First-principles data

Within SevenNet-l3i5+D3(BJ) (machine-learned potential), AlGa2N3 (space group Cmc21) is found to have an atomic volume of 11.1 Å³/atom.
Within GGA-PBEsol, monoclinic Al1 N4 Sc3 (space group C2/m, #12) is found to have an atomic volume of 10.5 Å³/atom.
trigonal Cu1 Ni1 Sb2 (space group P-3m1, #164) was studied in PET-OMat-S (machine-learned potential), where its atomic volume equals 18.7 Å³/atom. In experiments on it, the volume is 18.26 Å³/atom (diffraction).
tetragonal Cu1 In2 P1 S2 (space group I-4m2, #119) was studied in PBE+D3(BJ), where its atomic volume equals 22.9 Å³/atom.